First-principles data

| Compound | Symmetry | Case | Theory | Result | experimental value |
|---|---|---|---|---|---|
| D019 Fe3Ge | P63/mmc | +2.4% uniaxial strain along [0001] | r2SCAN-L | N(E) within ~0.2 eV of EF 0.518 states/eV per atom; spin polarization P close to the Fermi level -22.00 %; largest atomic spin magnetic moment 2.276 μ_B | unstrained Fe3Ge (hexagonal kagome, Mn3Sn type, P63/mmc): ordered moment 2 μB (for Fe) |
| Co₅FeMn₆ | Immm | - | PBEsol+DMFT | theoretical bandgap 0.0 eV | - |
| HgCu₂GeS₂Te₂ | Fmm2 | - | PET-OMAD-S (machine-learned potential) | lowest zone-center optical phonon frequency (negative if imaginary) 21.03 1/cm | - |
| CoW₅ | Cmmm | - | HSE06 | N(E) within ~0.2 eV of EF 0.379 states/eV per atom; spin polarization P close to the Fermi level 18.91 %; largest atomic spin magnetic moment 2.075 μ_B | - |
| CrNaF₆ | Fm3̄m | lattice fixed to that of NaMoF₆ | MS-PBEl | theoretical bandgap 0.0 eV | - |
| GaIn₆N₇ | R3 | uniaxial strain ε = +2.4% along [11̄00] | B3PW91 | theoretical bandgap 0.9 eV | - |
| ScLiK₂Br₆ | P4/mbm | - | LDA | direction-averaged hole mass mh (harmonic mean) 0.948 m_e; relative energy vs. I4/m ordering 49.03 meV per atom | - |
| HgIr₇ | Fm3̄m | - | SG4 | atomic volume 15 A^3/atom | - |
| Cu₂LuLaO₅ | Cm | uniaxial strain ε = +3.6% along [010] | r2SCAN | N(E) within ~0.2 eV of EF 0.256 states/eV per atom; total energy per atom referenced to zero strain 8.186 meV per atom; σ_uniaxial (tensile > 0) 5.429 GPa | - |
| GaZn₂AuBa | I4mm | - | PBEsol+D3(BJ) | atomic volume 21 A^3/atom | - |
| Co₄ReTi | F4̄3m | - | PBEsol | N(E) within ~0.2 eV of EF 1.753 states/eV per atom; spin polarization P close to the Fermi level -11.08 %; largest atomic spin magnetic moment 0.465 μ_B | - |
| Zr2GeC MAX phase | P63/mmc | +2.25% biaxial strain in the (0001) plane, other dimensions held | r2SCAN | N(E) within ~0.2 eV of EF 0.386 states/eV per atom; total energy per atom referenced to zero strain 17.28 meV per atom; average in-plane normal stress (+ tensile, − compressive) 7.134 GPa | - |
| PtNiW₂ | Pmmm | - | MACE-MPA-0 (machine-learned potential) | VRH shear modulus G 88.62 GPa; E_VRH 242.4 GPa; Poisson's ratio (Hill) 0.368; speed of sound (longitudinal, polycrystalline) 4.881 km/s; vt (polycrystal) 2.233 km/s; Debye temperature from elastic constants 307.2 K | - |
| SiC | P3m1 | uniaxial strain ε = +2% along [11̄00] | EV93 | direction-averaged hole mass mh (harmonic mean) 0.659 m_e; 50th-percentile optical transition energy 7.495 eV | unstrained SiC (6H, P63mc): hole mass 1 m_e (single overall value) |
| Ba2LaTaO6 | C2/m | +1% uniaxial strain along [100] | r2SCAN | total energy per atom referenced to zero strain 0.714 meV per atom; σ_uniaxial (tensile > 0) 1.566 GPa | - |
| V4Pd5Pt3 | C2 | +4.5% biaxial strain in the (001) plane | PET-OMat-S (machine-learned potential) | total energy per atom referenced to zero strain 40.46 meV per atom; average in-plane normal stress (+ tensile, − compressive) 8.801 GPa | - |